DFT results

CaZn₂N₂ (P-3m1, no. 164)
functional: HSE06 hybrid DFT
HSE06 Raman efficiency of the most intense line above 50 cm⁻¹: 106.3 10⁻⁹ per cm and steradian
HSE06 differential Raman cross section per unit volume summed over all non-LO lines above 50 cm⁻¹: 300.3 10⁻⁹ per cm and steradian
area of the dominant Raman line normalised to that of the whole spectrum, from the HSE06 hybrid functional: 35 %
HSE06 maximum zone-center phonon frequency without the non-analytical term correction: 475 1/cm

Ca₂Ti₃O₈ (C2/m, no. 12), (1 0 0) facet, on: cation
functional: r2SCAN meta-GGA
adsorption energy E_ads of CO on a surface metal or metalloid cation: -0.45 eV
adsorption energy E_ads of H₂O on a surface metal or metalloid cation: -1.16 eV
adsorption energy difference (CO minus H₂O) at a metal or metalloid cation site: 0.72 eV

Pt₁₅CuSi₈ (I-4m2, no. 119)
functional: r2SCAN meta-GGA
B0: 219 GPa

Y₂Ga₃Al₃(BO₃)₈ (P1, no. 1)
functional: HSE06 hybrid DFT
n-type Fermi surface complexity factor Nv*K* from HSE06: 1.9
HSE06 conduction-band effective mass in the light-mass direction: 1.07 m_0
maximum eigenvalue of the electron effective mass tensor at the HSE06 level: 3.42 m_0
min[E_CB2(k) − E_CB1(k)] for k near the CBM (HSE06): 0.19 eV
assured HSE06 conduction-band complexity factor: 1.9
assured conduction-band density of states effective mass at the HSE06 level: 2.68 m_0

Li₂AgIn (F-43m, no. 216)
functional: r2SCAN meta-GGA
shear modulus of elasticity: 21 GPa
Young's modulus E: 56 GPa

Pd5B (P21/c), (11-2) surface
functional: RPBE
surface energy σ: 1.24 J/m²

ErAlGeO₅ (Pbam, no. 55)
functional: r2SCAN meta-GGA
B0: 203 GPa

SiO₂ (Cm, no. 8)
functional: HSE06 hybrid DFT
calculated minimum direct band gap: 7.41 eV
experimental value: SiO2 (P42/mnm): optical gap = 8.75 eV (single crystal, 290 K, optical absorption threshold)

Pb2WO5 (C2/m)
functional: G0W0@r²SCAN (with r²SCAN's spin-orbit coupling added)
calculated spin-orbit-corrected G0W0 minimum direct gap: 4.83 eV
calculated energy difference between the lowest direct and fundamental quasiparticle gaps (G₀W₀ including spin–orbit coupling): 0.22 eV

BiScSe3 (P21/m)
functional: r2SCAN meta-GGA
formation energy: -1.16 eV atom⁻¹

ilmenite CoMnO₃, neutral missing O atom (VO), O-rich
functional: r²SCAN+U
formation energy E_f: 3.32 eV

LaAlTeO₆ (P-31c, no. 163), (11-24) facet
functional: r2SCAN meta-GGA
surface energy σ: 1.31 J/m²

Na₂CeO₃ (C2/c, no. 15)
functional: r2SCAN meta-GGA
B0: 69 GPa

WAl₃₅As₁₈P₁₈ (Pm, no. 6)
functional: r²SCANh
formation energy: -0.65 eV atom⁻¹

Bi₂Ge₂S₅ (P-3m1, no. 164)
functional: vdW-DF-cx
formation energy: -0.34 eV atom⁻¹

AuSCN (R3m, no. 160)
functional: HSE06 hybrid DFT
calculated band-gap energy: 2.19 eV

ZnBeTe₂ (P-4m2, no. 115), no spin
functional: HSEsol
cell volume per atom: 24.8 Å³/atom

Rb2Pt(CN)4 (Imma)
functional: a learned potential, on slabs that it relaxed and DFT didn't
mean surface energy γ of the equilibrium morphology (slabs relaxed by ML force field, not by DFT): 0.23 J/m²
relative area of the predominant {hkl} family on the equilibrium crystal shape (ECS), from MLIP-optimized slabs without DFT reoptimization: 58 %
flatness of the Wulff polyhedron based on surface slabs relaxed only with a machine-learned force field: 1.64
equilibrium morphology elongation (slabs optimised with an ML potential, not with DFT): 1.43
ECS sphericity from MLFF-relaxed slabs without DFT relaxation: 0.85

MgCuZn (Imma, no. 74), (2 1 1) facet
functional: r2SCAN meta-GGA
remark: on (211), N next to Mg, H to Cu and Zn
r2SCAN energy of NH₃ fragments coadsorbed on neighboring sites: -1.07 eV

CrNi₃Sb₄ (P-3m1, no. 164)
functional: r2SCAN meta-GGA
shear modulus of elasticity: 53 GPa
Young's modulus E: 137 GPa

Al32B (Pm-3m), no spin
functional: r2SCAN meta-GGA
cell volume per atom: 15.8 Å³/atom

WC-type ZrS, (20-21) facet
functional: r2SCAN meta-GGA
surface energy σ: 1.74 J/m²

ordered GeTe₀.₂₅Se₀.₇₅ (R3m, no. 160), (10-11) facet
functional: r²SCAN+rVV10
remark: may be polar
surface energy σ: 0.35 J/m²

CuNbO3F (P-1), (110) surface
functional: HSE06, as a correction to r²SCAN+rVV10
remark: about 1.1 eV less on a face of like energy
ionization energy (HSE06): 9.13 eV
depth of the HSE06 conduction band edge below the vacuum level at the most stable surface: 5.46 eV

Y₂Zn₃Ge (Pmc2₁, no. 26)
functional: r2SCAN meta-GGA
density: 6.23 g/cm³
decomposition energy (negative if stable): 11 meV atom⁻¹
atomisation energy per atom: 3.37 eV atom⁻¹
electronic DOS g(EF): 0.17 per eV per atom

Mo₈Ga₄₁ (R-3, no. 148)
functional: r2SCAN meta-GGA
density: 7.11 g/cm³
decomposition energy (negative if stable): 24 meV atom⁻¹
atomisation energy per atom: 3.41 eV atom⁻¹
electronic DOS g(EF): 0.38 per eV per atom

ZrTi2Ga5 (I4/mmm), (114) surface
functional: RPBE
DFT (RPBE) adsorption energy for H*: -0.62 eV
RPBE-calculated adsorption energy E_ads for OH: -1.561 eV
difference in adsorption energy (H minus OH) calculated with the RPBE functional: 0.94 eV

Ni₅IrIn₃PbSn₂ (Pmm2, no. 25)
functional: r2SCAN meta-GGA
density: 9.90 g/cm³
atomisation energy per atom: 4.04 eV atom⁻¹
electronic DOS g(EF): 0.53 per eV per atom

Ba₂MgO₃ (C2/c, no. 15), (0 1 0) facet
functional: r2SCAN meta-GGA
adsorption energy of H₂O calculated with this run's functional: -1.13 eV

Pr2Zn (I4/mmm)
functional: r2SCAN meta-GGA
formation energy: -0.22 eV atom⁻¹

Th₂BiP (R-3m, no. 166)
functional: r2SCAN meta-GGA
net spin moment: 0.00 Bohr magnetons per atom

Pd3Te4 (C2/m), (100) surface
functional: RPBE
RPBE-calculated adsorption energy E_ads for CO: -0.01 eV
RPBE-calculated adsorption energy E_ads for COOH: 0.49 eV
RPBE adsorption energy difference (CO minus COOH): -0.50 eV